CuSeO3·2H2O (P212121): calculated and measured properties

### Formation energy
| source | value | notes |
|---|---|---|
| r²SCAN | -0.938 eV/atom | calculated |
| r2SCAN+U | -1.009 eV/atom | calculated |
| measured | -998.6 kJ/mol for CuSeO3(H2O)2, or -0.94089 eV/atom | formation enthalpy, single crystal, 298.15 K, reaction calorimetry |

### Density
| source | value | notes |
|---|---|---|
| r²SCAN | 3.37 g/cm³ | calculated |
| r2SCAN+U | 3.37 g/cm³ | calculated |
| measured | 3.31 g/cm³ | chalcomenite |
| measured | 3.346 g/cm³ | chalcomenite, single crystal, X-ray |
| measured | 3.35 g/cm³ | chalcomenite, single crystal, specific gravity |
| measured | 3.36 g/cm³ | chalcomenite |

### Volume
| source | value | notes |
|---|---|---|
| r2SCAN+U | 10.13 Å³/atom | calculated |
| r²SCAN | 10.14 Å³/atom | calculated |
| measured | 10.24 Å³/atom | diffraction |
| measured | 10.28 Å³/atom | diffraction |